Computed values

Task: estimate the DFT-r2SCAN result for FeNbSe4 in P-6m2.
Answer: density of electronic states g(E) within roughly 0.2 eV on either side of the Fermi level 0.503 states/eV per atom, spin polarization near the Fermi level -21.76 % and max. atomic spin moment m<sub>s</sub> 2.419 μB

Task: estimate the PW91 result for ZrTi<sub>2</sub>MoN<sub>4</sub> in R3m.
Answer: density of electronic states g(E) within roughly 0.2 eV on either side of the Fermi level 0.465 states/eV per atom

Q: What does DFT-r2SCAN give for BaPd2P2 in I4/mmm (started as I4/mmm)?
A: The density of electronic states g(E) within roughly 0.2 eV on either side of the Fermi level is 0.386 states/eV per atom and the energy per atom referenced to the P4/mmm structure is 82.68 meV per atom.

Q: What does DFT-PBEsol give for Pd<sub>2</sub>CrNiO<sub>4</sub> in P2/m?
A: The density of electronic states g(E) within roughly 0.2 eV on either side of the Fermi level is 0.574 states/eV per atom.

Q: What does DFT-PBEsol give for Cd<sub>4</sub>SnSe<sub>5</sub> in I4/mmm (in the unit cell of Pb<sub>4</sub>SnSe<sub>5</sub>)?
A: The density of electronic states g(E) within roughly 0.2 eV on either side of the Fermi level is 0.171 states/eV per atom.

Q: What does DFT-PBEsol give for PdPtGeSi in Pm?
A: The density of electronic states g(E) within roughly 0.2 eV on either side of the Fermi level is 0.275 states/eV per atom.

Q: What does DFT-r2SCAN give for GeSi<sub>2</sub>C<sub>2</sub>Sn in Cm (+1.5% uniaxial strain parallel to [010])?
A: The density of electronic states g(E) within roughly 0.2 eV on either side of the Fermi level is 0.028 states/eV per atom, the strain energy per atom is 2.069 meV per atom and the uniaxial normal stress (compression negative) is 3.042 GPa.

Q: What does DFT-PBEsol give for AgCuPdBi in F-43m?
A: The density of electronic states g(E) within roughly 0.2 eV on either side of the Fermi level is 0.271 states/eV per atom, the average v<sub>F</sub> is 7.905 10⁵ m/s, the elastic stiffness c11 is 109.2 GPa, the elastic stiffness c12 is 117.2 GPa and the elastic stiffness c44 is 22.58 GPa.

Task: estimate the PBE+D3(BJ) result for AlNbAs<sub>2</sub>Cl<sub>2</sub> in P2/m (at p = 2 GPa) (remark: doubtful).
Answer: density of electronic states g(E) within roughly 0.2 eV on either side of the Fermi level 0.475 states/eV per atom

Q: What does DFT-r2SCAN give for AlBNAs in P3m1?
A: The density of electronic states g(E) within roughly 0.2 eV on either side of the Fermi level is 0.098 states/eV per atom.

Q: What does DFT-PBE give for CdSn<sub>4</sub>SSe<sub>4</sub> in Imm2 (in the unit cell of CdZn<sub>4</sub>SSe<sub>4</sub>)?
A: The density of electronic states g(E) within roughly 0.2 eV on either side of the Fermi level is 0.248 states/eV per atom.

Q: What does DFT-PBEsol give for ScHf<sub>2</sub>Nb in Pmm2 ((001) plane strained biaxially by +1.5%)?
A: The density of electronic states g(E) within roughly 0.2 eV on either side of the Fermi level is 0.969 states/eV per atom and the average v<sub>F</sub> is 2.800 10⁵ m/s.

Task: estimate the PW91 result for eta-Cu<sub>2</sub>In.
Answer: density of electronic states g(E) within roughly 0.2 eV on either side of the Fermi level 0.180 states/eV per atom

Task: estimate the DFT-PBEsol result for CoAl<sub>2</sub> in P-3m1 (at p = 4 GPa).
Answer: density of electronic states g(E) within roughly 0.2 eV on either side of the Fermi level 0.594 states/eV per atom, average v<sub>F</sub> 4.667 10⁵ m/s, spin polarization near the Fermi level -1.35 % and max. atomic spin moment m<sub>s</sub> 0.447 μB

Q: What does DFT-PBEsol give for Nb<sub>2</sub>CN in P-3m1 ((0001) plane strained biaxially by +1%)?
A: The density of electronic states g(E) within roughly 0.2 eV on either side of the Fermi level is 0.443 states/eV per atom, the strain energy per atom is 4.115 meV per atom and the average in-plane stress (σ<sub>xx</sub> + σ<sub>yy</sub>)/2 (tensile > 0) is 6.373 GPa.

Task: estimate the DFT-PBE result for Hf<sub>3</sub>Zr<sub>2</sub>C<sub>5</sub> in R-3m (+2% uniaxial strain parallel to [0001]).
Answer: density of electronic states g(E) within roughly 0.2 eV on either side of the Fermi level 0.147 states/eV per atom, strain energy per atom 6.565 meV per atom and uniaxial normal stress (compression negative) 8.382 GPa

Q: What does DFT (LDA) give for MnNi<sub>2</sub>Ge<sub>2</sub> in Cmcm (remark: doubtful)?
A: The density of electronic states g(E) within roughly 0.2 eV on either side of the Fermi level is 1.417 states/eV per atom.

Task: estimate the optB86b-vdW result for Ta<sub>2</sub>Nb<sub>2</sub>AsP<sub>3</sub> in Pmm2 (+2.4% strain along the [100] axis, no transverse cell relaxation) (remark: doubtful: the k-mesh, or the interpolation on it, may be too coarse).
Answer: density of electronic states g(E) within roughly 0.2 eV on either side of the Fermi level 0.127 states/eV per atom

Task: estimate the DFT-PBEsol result for Na<sub>3</sub>SbAs<sub>2</sub>Cl<sub>2</sub> in Fmm2 (at p = 1.5 GPa).
Answer: density of electronic states g(E) within roughly 0.2 eV on either side of the Fermi level 0.370 states/eV per atom

Task: estimate the DFT-r2SCAN result for TaSiC<sub>2</sub> in P3m1.
Answer: density of electronic states g(E) within roughly 0.2 eV on either side of the Fermi level 0.499 states/eV per atom and average v<sub>F</sub> 3.228 10⁵ m/s

Task: estimate the PBE+D3 result for HAsSe<sub>3</sub> in R-3.
Answer: density of electronic states g(E) within roughly 0.2 eV on either side of the Fermi level 0.503 states/eV per atom

Task: estimate the DFT-r2SCAN result for HfTa<sub>3</sub>CN<sub>3</sub> in Amm2.
Answer: density of electronic states g(E) within roughly 0.2 eV on either side of the Fermi level 0.272 states/eV per atom

Task: estimate the DFT-PBE result for HfZr<sub>2</sub>TiN<sub>4</sub> in Imm2 ((001) plane strained biaxially by +0.75%).
Answer: density of electronic states g(E) within roughly 0.2 eV on either side of the Fermi level 0.304 states/eV per atom, strain energy per atom 2.102 meV per atom and average in-plane stress (σ<sub>xx</sub> + σ<sub>yy</sub>)/2 (tensile > 0) 4.032 GPa

Q: What does DFT (LDA) give for CrFeCN in P3m1 ((0001) plane strained biaxially by -0.8%)?
A: The density of electronic states g(E) within roughly 0.2 eV on either side of the Fermi level is 0.646 states/eV per atom, the average v<sub>F</sub> is 2.424 10⁵ m/s, the spin polarization near the Fermi level is -17.45 % and the max. atomic spin moment m<sub>s</sub> is 1.432 μB.

Q: What does DFT-PBEsol give for InGaNAs in R3m ([0001]–[1-100] shear strain: +4.5%) (remark: doubtful: the k-mesh, or the interpolation on it, may be too coarse)?
A: The density of electronic states g(E) within roughly 0.2 eV on either side of the Fermi level is 0.111 states/eV per atom.

Q: What does DFT-r2SCAN give for PdPb2 in I4/mcm (-3% uniaxial strain along [001])?
A: The density of electronic states g(E) within roughly 0.2 eV on either side of the Fermi level is 0.487 states/eV per atom.

In experiments on WMnO4 (P2/c), the ordered moment is 4.6 μB (for Mn, at a low temperature, by neutron powder diffraction, on a polycrystal).
Q: What does DFT-PBE give for WMnO4 in Cmmm?
A: The density of electronic states g(E) within roughly 0.2 eV on either side of the Fermi level is 0.263 states/eV per atom, the spin polarization near the Fermi level is 50.14 % and the max. atomic spin moment m<sub>s</sub> is 3.946 μB.

Task: estimate the DFT-PBEsol result for Pd<sub>4</sub>GeSi in C2/m.
Answer: density of electronic states g(E) within roughly 0.2 eV on either side of the Fermi level 0.347 states/eV per atom

Q: What does DFT-r2SCAN give for MoPtNiAl<sub>3</sub> in Amm2 (-1.2% uniaxial strain parallel to [100])?
A: The density of electronic states g(E) within roughly 0.2 eV on either side of the Fermi level is 0.568 states/eV per atom, the strain energy per atom is 0.907 meV per atom and the uniaxial normal stress (compression negative) is -1.328 GPa.

Task: estimate the DFT (LDA) result for LaZnSbO in P4/nmm (remark: doubtful).
Answer: density of electronic states g(E) within roughly 0.2 eV on either side of the Fermi level 0.035 states/eV per atom

Task: estimate the DFT-PBE result for platinum monosilicide in P2<sub>1</sub>3.
Answer: density of electronic states g(E) within roughly 0.2 eV on either side of the Fermi level 0.268 states/eV per atom

Q: What does DFT (LDA) give for Cd<sub>2</sub>BiAsTe<sub>6</sub> in P31m?
A: The density of electronic states g(E) within roughly 0.2 eV on either side of the Fermi level is 0.583 states/eV per atom.